- Cu2GeSe3 (space group Cc), (010) surface, 11.8 Å film: LDA calculated E_g (direct) 0.255 eV [experiment: bulk Cu2GeSe3 (Cc): band gap 0.81 eV (300 K, optical absorption edge)]
- CeNi2GaAs (space group #107), (100) facet, 4.1 Å slab: r2SCAN (remark: doubtful: the gap is so narrow that the bands may be crossed or inverted) calculated E_g (direct) 0.053 eV
- monoclinic As2Se3 (space group #14), two-dimensional (2D) nanosheet, 1-layer: PBE0@PBE calculated E_g (direct) 3.515 eV [experiment: bulk As2Se3 (phase not stated): smallest direct gap 2.2 eV (single crystal, optical absorption and photoconduction)]
- TiO2 (space group #62), (001) facet, 18.0 Å slab: SCAN calculated E_g (direct) 3.119 eV [experiment: bulk TiO2 (anatase, I41/amd): smallest direct gap 3.5 eV]
- CsSbF6 (space group R-3), (11-20) surface, 7.6 Å film: HSE06@PBE calculated E_g (direct) 8.036 eV
- Mg2AsI (space group #156), (11-20) facet, 8.2 Å slab: HSE06@PBE calculated E_g (direct) 2.059 eV
- CdHgTe2 (space group #156), (11-20) facet, 9.2 Å slab: LAK calculated E_g (direct) 1.448 eV
- GeSnO4 (space group #65), (010) facet, 10.0 Å slab: PBE calculated E_g (direct) 0.841 eV
- CdTeMoO6 (space group P-421m): TPSS calculated E_g (direct) 3.291 eV [experiment: band gap 3.59 eV (tetragonal)]
- GeSi2 (space group #156), (11-20) facet, slab thickness 3.9 Å, H-passivated: HSE03 calculated E_g (direct) 2.680 eV
- rock salt PbTe, (110) facet, 9.1 Å slab: LDA calculated E_g (direct) 0.884 eV [experiment: bulk PbTe (rocksalt, Fm-3m): smallest direct gap 0.32 eV (300 K, direct)]
- LaCuOS (space group #187): HSE06 calculated E_g (direct) 1.306 eV [experiment: LaCuOS (P4/nmm): band gap 3.1 eV (298 K)]
- GaAl2AsSb2 (space group #156), (11-20) facet, 8.6 Å slab: HSE06@PBE calculated E_g (direct) 1.742 eV
- Sb2SeTe2 (space group Pm): HSE06@PBE (remark: doubtful: the gap is so narrow that the bands may be crossed or inverted) calculated E_g (direct) 0.094 eV [experiment: Sb2SeTe2 (alloy, R-3m): band gap 0.24 eV (300 K, infrared transmission)]
- Li3PS4 (space group #121), (100) facet, 5.5 Å slab: PBE0@PBE calculated E_g (direct) 4.615 eV
- ZnGeN2 (space group #14), (010) facet, 15.9 Å slab: HSE06@PBE calculated E_g (direct) 2.922 eV [experiment: bulk ZnGeN2 (Pna21): band gap 3.2 eV]